When La2CoIrB2 (P21) is calculated with DFT-r2SCAN, the average volume per atom is 18.1 Å3/atom.
When NaBa4Be2Ti2B6O18Cl3 (P42nm) is calculated with DFT-PBEsol, the average volume per atom is 14.2 Å3/atom.
When Sr2Pd2Al (Fdd2) is measured, the volume is 24.52 Å³/atom (293 K, diffraction). When Sr2Pd2Al (Immm) is calculated with DFT-r2SCAN, the average volume per atom is 24.7 Å3/atom.
When Al9Sb7Te3 (Cm) (no spin) is calculated with r²SCAN+rVV10, the average volume per atom is 31.3 Å3/atom.
We ran HSEsol on NaCaBr5 (Pnma) and found that its average volume per atom is 33.9 Å3/atom.
We ran DFT-r2SCAN on Mn2AlPN4 (I-4) and found that its average volume per atom is 10.7 Å3/atom.
We ran DFT-r2SCAN on V2PdAg2N (P-3m1) and found that its average volume per atom is 13.5 Å3/atom.
Experiment gives Nd2WO6 (C2/c) a volume of 13.86 Å³/atom (diffraction). When Nd2WO6 (P212121) is calculated with r²SCAN+U, the average volume per atom is 14.2 Å3/atom.
We ran DFT-r2SCAN on BaCaSn2Te2O12 (P312) and found that its average volume per atom is 14.6 Å3/atom.
We ran DFT-r2SCAN on TiNbO4 (I-4m2) and found that its average volume per atom is 12.4 Å3/atom.
When Ta4Al2C5 (P-3m1) is calculated with DFT-PBEsol, the average volume per atom is 11.4 Å3/atom.
We ran DFT-HSE06 on Sc2S3 (discandium trisulfide) (C2/m) and found that its average volume per atom is 21.6 Å3/atom.
When Lu2Zr4O11 (Cm) is calculated with DFT-r2SCAN, the average volume per atom is 12.0 Å3/atom.
When PdPtSe2 (R3m) is calculated with rev-vdW-DF2, the average volume per atom is 19.7 Å3/atom.
When NbIr2B2 (Cc) is calculated with DFT-r2SCAN, the average volume per atom is 11.5 Å3/atom.
We ran r²SCAN+U on CuTiO3 (Imm2) and found that its average volume per atom is 10.1 Å3/atom.